Calculated properties

| crystal | space group | lab value | theory | cell volume per atom [Å3/atom] |
|---|---|---|---|---|
| L12 FePt3 | Pm-3m | volume = 14.42 Å³/atom (diffraction) | DFT-LDA | 14.0 |
| orthorhombic Sc$_3$GaAlN$_5$ | Imm2, #44 | - | r2SCAN+D3(BJ)-ATM | 10.4 |
| orthorhombic VCu$_2$ | Immm, #71 | - | BEEF-vdW | 12.6 |
| trigonal TeP$_2$O$_6$ClF | P3, #143 | - | rev-vdW-DF2 | 16.3 |
| MgLaGa2Al | I-4m2 | - | MACE-MPA-0 (machine-learned potential) | 21.6 |
| orthorhombic Sc$_4$Ru$_3$Co | Fmmm, #69 | - | PET-OMat-S (machine-learned potential) | 16.3 |
| CoNiIr2 | P4/mmm | - | GGA-PBEsol | 12.3 |
| tetragonal Ti$_8$CuNi$_2$Pt | I4/mmm, #139 | - | GGA-PBEsol | 14.7 |
| monoclinic Gd$_2$TaNbO$_8$ | P2, #3 | - | r2SCAN meta-GGA | 12.6 |
| orthorhombic mercuric selenide | Cmc2$_1$, #36 | HgSe (F-43m): volume = 27.98 Å³/atom (diffraction) | PBE0 | 29.4 |
| tetragonal V$_8$SeS$_3$ | I4mm, #107 | - | r2SCAN+D3(BJ) | 14.4 |
| BeHgS2 | I-42d | - | HSE06 hybrid DFT | 19.1 |
| CuAgAs2O4 | P1 | - | MACE-MPA-0 (machine-learned potential) | 16.9 |
| rhombohedral HNiOCl | R3m, #160 | - | r2SCAN meta-GGA | 13.1 |
| orthorhombic MnCoB$_2$ | Pmc2$_1$, #26 | - | GGA-PBEsol | 7.8 |
| orthorhombic Mn$_2$SnPb$_3$ | Fmm2, #42 | - | MACE-MPA-0 (machine-learned potential) | 23.6 |
| Y4S3O4 | Amm2 | - | r2SCAN meta-GGA | 16.9 |
| Ta3MoW2Al2 | I4mm | - | MACE-MPA-0 (machine-learned potential) | 16.3 |
| monoclinic BaY$_2$S$_3$ | C2/m, #12 | - | SevenNet-l3i5 (machine-learned potential) | 24.4 |
| monoclinic BaTiS$_4$ | C2/c, #15 | - | r2SCAN meta-GGA | 28.0 |
| cubic VIrCuGa | F-43m, #216 | - | r2SCAN meta-GGA | 13.3 |
| tetragonal Ta$_3$TiVC$_5$ | I4mm, #107 | - | r2SCAN meta-GGA | 10.6 |
| tetragonal Ca$_4$Mg | I4/m, #87 | - | GGA-PBEsol | 36.8 |
| orthorhombic TiAu$_2$Zn$_2$ | Cmcm, #63 | - | BEEF-vdW | 16.7 |